Crystal & Symmetry & Case & Functional & Remark & Calculated minimum direct band gap [eV] & measured \\
\hline
zinc-blende AlAs & - & +0.8% uniaxial strain along [001] & HSE06@PBE & - & 2.730 & unstrained AlAs (zincblende, F-43m): smallest direct gap 3.0 eV \\
antifluorite Li$_{2}$Te & - & +2.4% uniaxial strain along [111] & GW (G₀W₀@PBE) & - & 4.479 & - \\
rutile SnO2 & P42/mnm & - & HSE06@PBE & - & 2.752 & band gap 3.6 eV (n-type) \\
cubic GaSb & - & - & B3LYP & - & 1.006 & band gap 0.67 eV (298 K) \\
MgZnSe2 & P-4m2 & - & PBEsol+D3 & - & 1.751 & - \\
rock-salt PbSe & Fm$\bar{3}$m & - & GW (G₀W₀@PBEsol) & - & 0.578 & smallest direct gap 0.29 eV (rocksalt, 300 K) \\
rhombohedral BaTiO$_{3}$ & R3m & at 5 GPa & GW (G₀W₀@LDA) & - & 3.719 & BaTiO3 (tetragonal, P4mm) at ambient pressure: smallest direct gap 3.05 eV (single crystal, 298 K, from k^2 extrapolation, optical absorption edge) \\
zinc-blende GaAs & F-43m & +2.4% uniaxial strain along [110], other dimensions held & WC & doubtful: the gap is so narrow that the bands may be crossed or inverted & 0.123 & unstrained GaAs (sphalerite, F-43m): band gap 1.43 eV (at Γ) \\
c-BN & - & -2% uniaxial strain along [110] & GW (G₀W₀@PBE) & - & 10.72 & BN (hexagonal (layered), P63/mmc): smallest direct gap 6.42 eV (film, 300 K, photocurrent excitation spectroscopy) \\
beta-cristobalite SiO$_{2}$ & I$\bar{4}$2d & +2% biaxial strain in the (001) plane, other dimensions held & HSE06@PBE & - & 7.481 & unstrained SiO2 (P42/mnm): optical gap 8.75 eV (single crystal, 290 K, optical absorption threshold) \\
zinc-blende InP & - & -3% uniaxial strain along [001] & GW (G₀W₀@LDA) & - & 1.185 & unstrained InP (cubic (-43m), F-43m): band gap 1.35 eV \\
6H-SiC & P6$_{3}$mc & +1.6% uniaxial strain along [0001] & DFT-PBEsol & - & 2.991 & unstrained SiC (cubic, F-43m): smallest direct gap 6.0 eV (300 K) \\